Simulation summary

With GGA-PBEsol, we obtain for Hf4TiCN4 (R3m) a ΔE<sub>f</sub> of -1.78 eV per atom.

When unstrained Pt3Ga (P4/mbm) is measured, the volume is 14.76 Å³/atom (diffraction). Calculations on L12 Pt3Ga (Pm-3m) (+0.75% uniaxial strain along [111]) with GGA-PBEsol yield a V/N of 14.8 Å³ per atom.

Calculations on a free-standing 2D crystal of CdI<sub>2</sub> with PET-OMat-S (machine-learned potential) (remark: without LO-TO splitting) yield a highest Γ-point phonon frequency of 137 cm⁻¹.

As measured, unstrained SiC (P3m1) has a = 3.08, c = 35.277 Å (diffraction). As measured, unstrained SiC (hexagonal or cubic) has a density of 3.217 g/cm³. With GGA-PBEsol, we obtain for 14H-SiC (P3m1, no. 156) (+3% biaxial strain in the (10-10) plane) a unit cell dimension c of 36.37 Å, a mass density of 3.050 g/cc, a mean nearest-neighbour (NN) spacing of 1.898 Å, a minimum first-shell coordination distance d<sub>min</sub> of Si of 1.898 Å, a longest Si bond length in the first coordination shell of 1.946 Å and an out-of-plane strain normal to (10-10) of -0.986 %.

Calculations on NbTaCN (P31m, no. 157) with GGA-PBEsol yield a V/N of 11.0 Å³ per atom.

Calculations on γ-Ni (-0.8% uniaxial strain along [001]) with EAM (force field) yield a strain energy per atom of 0.282 meV atom⁻¹ and a uniaxial stress (+ tensile, − compressive) of -1.058 GPa.

Calculations on Mo<sub>2</sub>Zr<sub>3</sub>N<sub>5</sub> (R-3m, no. 166) (at 6 GPa) with WC yield a DOS near E<sub>F</sub> (about ±0.2 eV) of 0.478 states/eV per atom.

Experimentally, unstrained Cu2O (Pn-3m) has a volume of 12.96 Å³/atom (diffraction). Calculations on cuprite (Cu<sub>2</sub>O) (+2.4% biaxial strain in the (111) plane) with GGA-PBE yield a V/N of 13.4 Å³ per atom.

With GGA-PBEsol, we obtain for B3 BeSe a Poisson's ratio ν<sub>H</sub> in the Hill approximation of 0.224, a longitudinal wave velocity of the polycrystalline aggregate of 5.911 km/s, a v<sub>t</sub> (polycrystal) of 3.524 km/s and a Debye temperature from elastic constants of 452.4 K.

As measured, SnO (tetragonal, P4/nmm) has a formation enthalpy of -280.71 kJ/mol (298 K). With LDA, we obtain for SnO (P63mc) (remark: doubtful: it includes the strain energy of another functional's geometry) a ΔE<sub>f</sub> of -1.11 eV per atom.

With PET-OMAD-S (machine-learned potential), we obtain for VGaO<sub>4</sub> (Cmmm, no. 65) a V/N of 9.8 Å³ per atom.

With RPBE, we obtain for SiSn (Pm-3m, no. 221) a DOS near E<sub>F</sub> (about ±0.2 eV) of 0.551 states/eV per atom and an average band velocity magnitude at E<sub>F</sub> of 13.19 10⁵ m/s.

With GGA-PBEsol, we obtain for WSe<sub>3</sub> (P6/mmm, no. 191) a DOS near E<sub>F</sub> (about ±0.4 eV) of 0.723 states/eV per atom and a relative energy vs. the P4/ncc polymorph of 259.5 meV atom⁻¹.

With PET-MAD-S 1.6+D3(BJ) (machine-learned potential), we obtain for As<sub>2</sub>Te<sub>3</sub> (C2/m, no. 12) a lowest q = 0 optical phonon frequency ν<sub>opt</sub> (minus sign if imaginary) of 35.65 cm⁻¹.

Experiment gives CdS (P63mc) a band gap of 2.4 eV (bulk). With GW (G0W0 from PBE), we obtain for wurtzite CdS (P6<sub>3</sub>mc, no. 186) a calculated E<sub>g</sub> (direct) of 2.054 eV.

With GGA-PBEsol, we obtain for LaMnFeGe2 (I-4m2) a largest single-site spin moment (m<sub>max</sub>) of 2.668 μB.

Calculations on Ga2AlAs3 (P-4m2) with r²SCAN0 yield a calculated electronic band gap of 2.60 eV.

With MACE-MPA-0 (machine-learned potential), we obtain for VPF (Cmmm, no. 65) (remark: not the ground state; doubtful: it relaxed to a cell whose proportions differ from the given one's by over 8%) a V/N of 16.6 Å³ per atom.

Calculations on Zr<sub>2</sub>Lu<sub>2</sub>O<sub>7</sub> (Fd-3m, no. 227) (on the lattice of Sc2Zr2O7) with GGA-PBEsol yield a calculated E<sub>g</sub> (direct) of 2.063 eV.

Calculations on PdCo<sub>2</sub>Ge (Fm-3m, no. 225) (on the lattice of Co2NiGe) with r²SCAN yield a total magnetic moment per atom of 0.69 μ_B/atom.

With GGA-PBEsol, we obtain for Fe<sub>4</sub>SeTe<sub>3</sub> (P-6m2, no. 187) a DOS spin polarization near E<sub>F</sub> of -19.83 % and a largest single-site spin moment (m<sub>max</sub>) of 1.734 μB.

Experiment gives AlAs (phase not stated) a smallest direct gap of 3.13 eV (4 K). With GW (G0W0 from PBE), we obtain for wurtzite AlAs (P6<sub>3</sub>mc, no. 186) a calculated E<sub>g</sub> (direct) of 2.554 eV.

With LDA, we obtain for AlYN<sub>2</sub> (R-3m, no. 166) a calculated E<sub>g</sub> (direct) of 1.960 eV.

Calculations on Bi8Se3S (P3m1) with PET-MAD-S 1.6 (machine-learned potential) (remark: doubtful: it includes the strain energy of another functional's geometry) yield a ΔE<sub>f</sub> of -0.20 eV per atom.